When CrBO3 (R-3c) is calculated with r2SCAN, the theoretical band gap is 2.5 eV.
When Ag2Mo2O7 (silver dimolybdate) (P-1, No. 2) is calculated with HSE06, the theoretical band gap is 3.0 eV. When it is measured, the band gap is 2.63 eV (diffuse reflectance).
We ran HSE06 on zinc-blende CuCl (F-43m) and found that its theoretical band gap is 2.4 eV. In experiments on it, the band gap is 3.4 eV (zincblende).
When Sm3(BO3)S3 (P-1) is calculated with HSE06 (remark: 4f levels left out), the theoretical band gap is 2.3 eV.
We ran HSE06 on Ho4MgS7 (C2/m) (remark: 4f levels left out) and found that its theoretical band gap is 1.6 eV.
When LaYIn6 (P4/mmm) is calculated with r2SCAN, the theoretical band gap is 0.0 eV.
When calcium-ferrite-type CaGa2O4 (Pnma, No. 62) is calculated with HSEsol, the theoretical band gap is 5.3 eV.
When In3GaN4 (Cm, No. 8) is calculated with HSE06, the theoretical band gap is 1.0 eV.
We ran HSE06 on RaZn2O3 (Immm, No. 71) and found that its theoretical band gap is 2.9 eV.
We ran DD-r2SCANH with spin-orbit coupling on K6CdTe4 (P63mc, No. 186) and found that its theoretical band gap is 3.0 eV. In experiments on K6CdTe4 (P63mc), the band gap is 2.51 eV (powder, optical).
We ran r2SCAN on LaIrIn2 (Cmcm, No. 63) and found that its theoretical band gap is 0.0 eV.
When TiCr2Po4 (C2/m, No. 12) is calculated with r2SCAN, the theoretical band gap is 0.0 eV.
When Ca2InPN4 (Pmn21, No. 31) is calculated with HSE06, the theoretical band gap is 2.2 eV.
When AgMg2GaTe4 (I-42m, No. 121) is calculated with evGW0, the theoretical band gap is 2.7 eV.
We ran r2SCAN on TaNb4C4 (I4/m, No. 87) and found that its theoretical band gap is 0.0 eV.
We ran HSE06 on MgGa2SiN4 (I-42m, No. 121) and found that its theoretical band gap is 4.2 eV.
We ran TASK on Ho2Sn2O7 (holmium stannate) (Fd-3m, No. 227) (remark: 4f levels left out) and found that its theoretical band gap is 4.5 eV.
We ran r2SCAN on Ta4CoC2 (Cmcm, No. 63) and found that its theoretical band gap is 0.0 eV.
We ran HSE06 on Nd3NS3 (Pnma, No. 62) (remark: 4f levels left out) and found that its theoretical band gap is 1.9 eV.
When Zn2TiO4 (zinc orthotitanate) (C2/m, No. 12) is calculated with HSE06, the theoretical band gap is 4.0 eV. Experiment gives Zn2TiO4 (cubic inverse spinel, Fd-3m) an optical gap of 3.44 eV (direct Tauc plot, phase assigned within multiphase powder, diffuse reflectance Tauc plot).
We ran r2SCAN+rVV10 on CaHfPt (P4/nmm, No. 129) and found that its theoretical band gap is 0.0 eV.
When Dy2GaSn (P21/m) is calculated with r2SCAN+rVV10 (remark: 4f levels left out), the theoretical band gap is 0.0 eV.
We ran DD-RSH-CAM with spin-orbit coupling on AlGeP (P3m1, No. 156) and found that its theoretical band gap is 1.2 eV.
We ran PBEsol on TaNi5Zn2 (I4/mmm, No. 139) and found that its theoretical band gap is 0.0 eV.
When BiMoO4 (Pna21, No. 33) is calculated with HSE06, the theoretical band gap is 1.2 eV.
When SrZnO2 (strontium zinc oxide) (Pmc21, No. 26) is calculated with HSE06, the theoretical band gap is 3.0 eV. As measured, SrZnO2 (Pnma) has a band gap of 3.95 eV (nanostructure, optical absorption edge).
We ran G0W0 with spin-orbit coupling on ZnAl2GeN4 (Pmn21) and found that its theoretical band gap is 4.9 eV.
When ilmenite zinc metastannate is calculated with HSE06, the theoretical band gap is 3.1 eV. In experiments on it, the optical gap is 3.7 eV (at an unstated temperature, by optical absorption).
We ran HSE06 on InAs3Se6 (P21/m) and found that its theoretical band gap is 0.8 eV.
When ScInO3 (P63cm, No. 185) is calculated with r2SCAN, the theoretical band gap is 2.5 eV.
When YCuTe2 (P2/m) is calculated with HSE06, the theoretical band gap is 0.7 eV. In the lab, YCuTe2 (low-temperature trigonal, P-3m1) shows a band gap of 0.6 eV (ceramic).
We ran r2SCAN on Li2Ti3O7 (lithium trititanate) (P21/m, No. 11) and found that its theoretical band gap is 3.5 eV.